## Hf₇TaC₆N₂ [Cm], neutral missing C atom (site 4 of 6), 48-atom host supercell
DFT (r2SCAN) results
density of states within about 0.4 eV of the Fermi level: 0.183 states/eV per atom

## CuGe2As3 [Cm], S substituting for As (next to 2 Cu and 2 Ge), 1 in 15
PET-OMAD-S (machine-learned potential) results
substitution energy: -0.4 eV

## Fe₆Ga₂B [P31m], neutral antisite Fe on the Ga sublattice, 27-atom host supercell
DFT (PBEsol) results
density of states within about 0.4 eV of the Fermi level: 0.806 states/eV per atom
spin polarisation near the Fermi level: -26.73 %
net spin moment of the cell: 39.47 μB
largest spin moment on one atom: 2.350 μB

## Ti2V3Fe [R-3m], Nb substituting for Ti, 25% Nb
DFT (r2SCAN) results
density of states within about 0.4 eV of the Fermi level: 0.758 states/eV per atom

## GaAlSb2 [I-42d], (110) surface, 13.0 Å film
hybrid DFT (HSE06) results
calculated band gap: 1.2 eV

## Mg₃TlInGa₃ [C2]
DFT (PBEsol) results
density: 6.033 g/cm³
mean distance to the nearest neighbour: 2.956 Å
mean distance from In to its 12 nearest neighbours: 3.178 Å
mean distance from Tl to its 12 nearest neighbours: 3.178 Å

## Pd₂NiZn [Fm3̄m]
DFT (PBEsol) results
largest spin moment on one atom: 0.489 μB

## Mg₂CdHgSe₄ [P1], Ga-on-Hg substitution, site fraction 1/4
DFT (r2SCAN) results
lattice constant a: 4.324 Å
lattice constant b: 7.334 Å
lattice constant c: 7.401 Å
mean distance from the doped site to its 4 nearest neighbours: 2.471 Å
change in volume per atom: -0.339 %

## SnGeSi₄ [I4̄m2], (100) slab, H-capped slab of thickness 6.0 Å
hybrid DFT (HSE06) results
ionization energy: 4.9 eV

## LiF [Fm-3m], neutral Li interstitial, 32-atom cell
mBJ results
net spin moment of the cell: 1 μB
largest spin moment on one atom: 0.079 μB

## rock-salt SnSe, Ru-on-Sn substitution, site fraction 1/16
SevenNet-0 (machine-learned potential) results
substitution energy: 1.2 eV

## Ba₂Zn₂GeSn [P6̄m2]
DFT (PBEsol) results
density of states within about 0.4 eV of the Fermi level: 0.404 states/eV per atom

## La₂Hf₃O₉ [I23]
DFT (r2SCAN) results
formation energy: -3.6 eV per atom

## Zr2MoRh [P4/mmm], neutral Zr-on-Rh antisite, 32-atom cell, from the pure elements
DFT (PBEsol) results
formation energy: 2.0 eV

## Nb₃VO₈ [C2/m]
hybrid DFT (HSE06) results
magnetic moment: 0.2 μB per atom

## La₃YSc₂O₉ [Cm]
revM06 results
calculated widest gap near the Fermi level: 6.814 eV
calculated gap between filled and empty levels: 6.814 eV

## MgHf3Pd4 [P4/mmm], neutral Hf-on-Pd antisite, 32-atom cell
BEEF-vdW results
density of states within about 0.4 eV of the Fermi level: 0.859 states/eV per atom

## CaSb₂O₄ [C2/m], freestanding sheet, 2-layer-thick film
r2SCAN+D3(BJ) results
ionization energy: 5.2 eV

## Sr₂AgCu₃As₄ [P4̄m2], neutral missing Cu atom (4-fold site), 30-atom host supercell
hybrid DFT (HSE06) results
density of states within about 0.4 eV of the Fermi level: 0.310 states/eV per atom

## CrCo2Ga [P4/mmm], neutral Cr vacancy, 32-atom cell, from the pure elements
DFT (PBEsol) results
formation energy: 2.7 eV

## FeGe2 [I4/mcm], Na substituting for Ge, 1 in 16
DFT (r2SCAN) results
substitution energy: 0.5 eV

## Na₃CrO₄, (100) slab, ~10 Å thick, indexed on the ordered crystal's axes
MS-B86bl results
density of states within about 0.2 eV of the Fermi level: 0.375 states/eV per atom
spin polarisation near the Fermi level: 96.30 %
largest spin moment on one atom: 1.265 μB

## Mg₂CuNiGe₂ [Ibam], (010) slab, 6.2 Å thick film
r2SCAN+rVV10 results
density of states within about 0.2 eV of the Fermi level: 0.634 states/eV per atom

## KBiS2 [P-3m1], neutral Bi-on-S antisite, 36-atom cell
hybrid DFT (HSE06) results
calculated widest gap near the Fermi level: 1.106 eV
calculated gap between filled and empty levels: 0.173 eV
largest spin moment on one atom: 0.270 μB
experiment: undoped KBiS2 (R-3m): band gap 1.55 eV (powder, diffuse reflectance)

## CdSnSCl₂ [Cmcm], freestanding sheet, 2-layer-thick film
DFT-LDA results
electron effective mass: 0.44 electron masses

## TaNbSnO6 [C2]
DFT (PBEsol) results
volume: 13 Å³ per atom

## BaAuZnIn [R3m], Cd substituting for In, 1 in 8
DFT (PBEsol) results
density of states within about 0.4 eV of the Fermi level: 0.634 states/eV per atom

## ZrPtSi [P6₃mc], (101̄0) slab, 3.6 Å thick film
HSE12s results
work function: 4.7 eV

## Zr₃Ti₄NiSi₈ [Pm], neutral missing Si atom (site 4 of 8), 32-atom host supercell, chemical potentials taken from the elemental phases
DFT (r2SCAN) results
formation energy: 2.6 eV

## PtPdAgAl [P4mm], neutral Pt-on-Al antisite, 32-atom cell
DFT (r2SCAN) results
density of states within about 0.4 eV of the Fermi level: 0.275 states/eV per atom

## Y₂Pt₄InGa₃ [P4̄m2], neutral antisite Y on the Ga sublattice (8-fold site), 30-atom host supercell, chemical potentials taken from the elemental phases
MACE-MPA-0 (machine-learned potential) results
formation energy: 0.1 eV

## Ti2Ni3Cu3 [R32], (10-10) surface, 9.8 Å film
DFT (r2SCAN) results
surface energy: 2.2 J/m²